With DFT (r2SCAN), we obtain for cesium strontium iodide(130) surface (Cmcm) an IP of 5.83 eV.
Calculations on SrZnAl2S5 (P21/c) with DFT (r2SCAN) yield a formation energy of -1.41 eV/atom.
Calculations on P3N5 (P-3) with r²SCAN+rVV10 yield an atomic volume of 10.8 A^3/atom. Experimentally, P3N5 (Imm2) has a volume of 9.25 Å³/atom (diffraction).
With r²SCAN+U, we obtain for the gallium titanium oxide GaTiO3 (P21/c) a formation energy of -2.70 eV/atom.